Simulation summary

HSE gives Ba2F2O3Ti in P4/nmm a calculated energy gap of 3.9 eV.

LAK gives tetragonal SrTiO3 in I4/mcm (-3% biaxial strain in the (001) plane) a calculated energy gap of 2.8 eV. Measurements on unstrained SrTiO3 (I4/mcm) find a band gap of 3.2 eV (single crystal, 4.2 K, spectroscopic ellipsometry).

r²SCAN predicts that chalcopyrite As2GeZn in I-42d (uniaxially strained by +2.4% along [100]) has a calculated energy gap of 0.5 eV. When unstrained As2GeZn (I-42d) is measured, the band gap is 1.15 eV.

GGA-PBEsol gives EuPd5 in F-43m a calculated energy gap of 0.0 eV.

r²SCAN predicts that AlCo6In5 in Cmmm has a calculated energy gap of 0.0 eV.

CAM-B3LYP gives C5FeSe5 in C2/c a calculated energy gap of 4.9 eV.

HISS gives C2H6N10S2 in P-1 a calculated energy gap of 3.7 eV.

r²SCAN predicts that IrRh3Ta12 in Fm-3 has a calculated energy gap of 0.0 eV.

LDA gives PbS4SnZn2 in Pmmm a calculated energy gap of 0.0 eV.

r²SCAN predicts that CInTi2 in R3m has a calculated energy gap of 0.0 eV. Experiment gives CInTi2 (P63/mmc) a band gap of 0 eV (a metal, no gap).

HSE gives Al4CoGe2Sc2 in I4/mmm ((100) plane strained biaxially by -3.6%) a calculated energy gap of 0.0 eV.

r²SCAN predicts that C3Ge2Sn3 in Pm (uniaxial ε_[100] = +1.5%, ε⊥ = 0) has a calculated energy gap of 0.0 eV.

r2SCAN+rVV10 gives Al4As5Ga in I-4m2 (uniaxially strained by +1% along [110]) a calculated energy gap of 1.7 eV.

revTPSS gives WTa2VC3 in R3m a calculated energy gap of 0.0 eV.

HSEsol predicts that Fe3Co6Ni2Pd4 in Cm (Cm order with 33% unlike pairs) has a calculated energy gap of 0.0 eV.

LDA predicts that Zr4S2Se5Te in P3m1 (-0.75% biaxial strain in the (0001) plane) has a calculated energy gap of 0.0 eV.